DFT results

Task: estimate the GFN1-xTB (tight binding) result for zinc-blende BP (+2.4% (001) biaxial strain).
Answer: harmonic average of the effective mass of holes over crystal directions 0.221 m₀, elastic strain energy 13.99 meV per atom and average in-plane stress (tensile positive) 7.534 GPa

Task: estimate the DFT (PBEsol) result for rock-salt TaC (Fm-3m) (at 8 GPa).
Answer: DOS near EF (about ±0.2 eV) 0.300 states/eV per atom, average Fermi velocity 9.998 10⁵ m/s, GH 242.2 GPa, E_Hill 599.5 GPa, elastic stiffness constant C11 849.8 GPa and elastic stiffness constant C12 145.9 GPa
In the lab, TaC (B1, Fm-3m) at ambient pressure shows a shear modulus of 220 GPa (300 K), a C11 of 550 GPa (single crystal, neutron data) and a C12 of 150 GPa (single crystal, neutron data). In the lab, TaC (Fm-3m) at ambient pressure shows a Young's modulus of 537 GPa (room-temperature experiment of Brown et al. 1966).

Task: estimate the DFT (LDA) result for B2PSb (No. 115) (pressurized to 2 GPa).
Answer: effective mass of electrons 0.31 m₀

Q: What does DFT (PBE) give for fluorite-type NiSi2 (pressurized to 20 GPa)?
A: The DOS near EF (about ±0.2 eV) is 0.284 states/eV per atom and the average Fermi velocity is 6.117 10⁵ m/s.

Task: estimate the DFT (PBEsol) result for 3C-SiC (No. 216) (pressurized to 5 GPa).
Answer: bulk modulus B0 240 GPa
In the lab, SiC (β (3C), F-43m) at ambient pressure shows a bulk modulus of 225 GPa (298 K, from elastic constants).

Task: estimate the SevenNet-0 (machine-learned potential) result for NaO3Br (No. 160).
Answer: lowest zone-centre optic mode frequency (negative when imaginary) -54.07 cm^-1

Task: estimate the PET-OMAD-S (machine-learned potential) result for RuIr3 (No. 221).
Answer: bulk modulus B0 373 GPa
When Ir0.75Ru0.25 (alloy, Fm-3m) is measured, the bulk modulus is 332 GPa (X-ray diffraction in a diamond anvil cell).

Q: What does Stillinger-Weber (force field) give for zinc-blende ZnS (No. 216)?
A: The longitudinal sound velocity vl (polycrystalline) is 5.137 km/s, the transverse acoustic velocity vT in polycrystalline form is 2.309 km/s and the Debye temperature ΘD from the average sound velocity is 286.9 K.
As measured, it has a longitudinal speed of sound of 5.398 km/s (295 K, Voigt-Reuss-Hill average of measured elastic constants), a transverse speed of sound of 2.78 km/s (from the shear modulus and density) and a Debye temperature of 315 K (zincblende).

Task: estimate the DFT (PBE) result for Mg3PbSe4 (No. 221) (remark: doubtful: it includes the strain energy of another functional's geometry).
Answer: formation energy referenced to the Fm-3m phases of PbSe and MgSe 113.4 meV per atom

Task: estimate the DFT (PBE) result for alpha-Sn (No. 227) (pressurized to 2 GPa).
Answer: DOS near EF (about ±0.2 eV) 0.060 states/eV per atom

Task: estimate the DFT (PBEsol) result for GaSb.
Answer: empirical Vickers hardness estimate 4.684 GPa, longitudinal sound velocity vl (polycrystalline) 4.080 km/s, transverse acoustic velocity vT in polycrystalline form 2.357 km/s and Debye temperature ΘD from the average sound velocity 255.1 K
In the lab, it shows a Knoop hardness of 450 kgf/mm² (25 g load, orientation-dependent), a longitudinal speed of sound of 4.3 km/s, a transverse speed of sound of 2.52 km/s and a Debye temperature of 266 K.

Task: estimate the hybrid DFT (HSE06) result for rhombohedral AlF3 (pressurized to 5 GPa).
Answer: calculated lowest direct band-gap energy E_dir 10.83 eV
Experiment gives AlF3 (R-3c) at ambient pressure a band gap of 11.0 eV (approximate value).